Fe (Fm-3m) | r2SCAN (remark: doubtful) | volume: 10 Å³ per atom [measured: volume = 11.58 Å³/atom (diffraction)]
AlBN2 (Amm2, orthorhombic), at 2 gigapascals | rev-vdW-DF2 | calculated smallest direct gap: 2.987 eV
ordered HgTe0.5S0.5 (R-3m, rhombohedral) | PET-OMAD-S (machine-learned potential) | volume: 24 Å³ per atom
ordered Cd0.2Hg0.8S (I-4m2, tetragonal) | PET-OMat-S (machine-learned potential) | shear modulus (Hill average): 17.22 GPa | Young's modulus (Hill average): 46.24 GPa | elastic constant C11: 78.47 GPa | elastic constant C12: 25.79 GPa | elastic constant C13: 42.54 GPa | elastic constant C33: 61.29 GPa
MgSnS2 (P4/mmm, tetragonal), lattice parameters set to MgSnSe2 values | PBEsol | elastic constant C33: 82.51 GPa | elastic constant C44: 26.62 GPa | Poisson's ratio (Hill average): 0.185 | longitudinal speed of sound in a polycrystal: 4.627 km/s | transverse speed of sound in a polycrystal: 2.875 km/s | elastic Debye temperature: 326.2 K
ZrTi5N6 (C2/m, monoclinic), (001) plane strained biaxially by +1% | GFN1-xTB (tight binding) | energy relative to the unstrained cell: 2.524 meV/atom | mean in-plane stress, positive in tension: 3.930 GPa
CaMgS2 (Fd-3m, cubic) | PBEsol | volume: 20 Å³ per atom
RePt3S6Se2 (P2/m, monoclinic) | PBE+D3(BJ) | mean distance from the Re site to its 6 nearest neighbours: 2.404 Å
Rb2AgSb (Cmcm, orthorhombic), (100) plane strained biaxially by +0.8% | PBEsol | lattice constant a: 10.87 Å | lattice constant b: 8.394 Å | lattice constant c: 6.496 Å | density: 4.487 g/cm³ | mean distance to the nearest neighbour: 3.185 Å | shortest distance from Ag to its first shell of neighbours: 2.679 Å
rock-salt SnSb (Fm-3m, cubic), (001) plane strained biaxially by +1% | r2SCAN | volume: 29 Å³ per atom [measured: unstrained SnSb (Fm-3m): volume = 28.79 Å³/atom (diffraction)]
ordered Sr0.5Ca0.5Cd2Sb2 (P-3m1, trigonal), (0001) plane strained biaxially by +1% | PBEsol | volume: 29 Å³ per atom
La2Mn2I (P-6m2, hexagonal) | PET-OMat-S (machine-learned potential) | volume: 27 Å³ per atom
Pb2GeS3 (P-3m1), +1.2% biaxial strain in the (0001) plane | SevenNet-l3i5 (machine-learned potential) | volume: 25 Å³ per atom
TiTaRuCo (Pmmm, orthorhombic), lattice parameters set to TiTaRuAl values | r2SCAN | density of states within about 0.2 eV of the Fermi level: 0.767 states/eV per atom | mean Fermi velocity: 3.882 10⁵ m/s | spin polarisation near the Fermi level: 4.33 % | largest spin moment on one atom: 1.834 μB
LTO La2NiO4 | r2SCAN | net moment: 0.0 μB per atom
ordered Hf0.5Ti0.5Si2N4 (Pm, monoclinic) | PET-OMAD-S (machine-learned potential) | shear modulus (Hill average): 72.27 GPa | Young's modulus (Hill average): 189.9 GPa | Poisson's ratio (Hill average): 0.314 | longitudinal speed of sound in a polycrystal: 7.676 km/s | transverse speed of sound in a polycrystal: 3.996 km/s | elastic Debye temperature: 584.5 K
AuAg12In3 (Pmmm, orthorhombic), +1.6% strain applied along the [010] axis | WC | density of states within about 0.4 eV of the Fermi level: 0.293 states/eV per atom
SnZr3S2Se6 (Pm) | HSE03 | calculated band gap: 0.0 eV
ordered Zr0.5Ti0.5N (P4/mmm, tetragonal) | PBE | density of states within about 0.2 eV of the Fermi level: 0.407 states/eV per atom | mean Fermi velocity: 7.448 10⁵ m/s
YFe2Si2 (I4/mmm, tetragonal) | WC | density of states within about 0.2 eV of the Fermi level: 0.920 states/eV per atom
MnMoGe2 (P21), +2% biaxial strain in the (001) plane | LDA | net moment: 0.6 μB per atom
TaMo3S6Se2 (Pm, monoclinic), (001) plane strained biaxially by +2%, remaining dimensions unchanged | GFN1-xTB (tight binding) | density of states within about 0.4 eV of the Fermi level: 0.342 states/eV per atom
KMgP (P4/nmm) | PBEsol | volume: 25 Å³ per atom
ordered ReSe0.75Te1.25 (Pm, monoclinic) | PET-OMat-S (machine-learned potential) (remark: doubtful: it includes the strain energy of another functional's geometry) | energy of formation: -0.1 eV per atom